Computed values

## tetragonal Rb2NaAuO in P4/mmm, no. 123
SOGGA11 results
mean atomic volume: 39.7 Å^3/atom

## AlInGaBSb2As2 in Pm
PET-MAD-S 1.6 (machine-learned potential) results
mean atomic volume: 24.3 Å^3/atom

## tetragonal Mg2Y in I4/mmm, no. 139
PET-OMAD-S (machine-learned potential) results
remark: doubtful: it relaxed to a cell whose proportions differ from the given one's by over 8%
mean atomic volume: 25.2 Å^3/atom
experimental value: Mg2Y (P63/mmc): volume 25.65 Å³/atom (diffraction)

## orthorhombic ZrPdAl in Imma, no. 74
DFT-PBEsol results
mean atomic volume: 16.7 Å^3/atom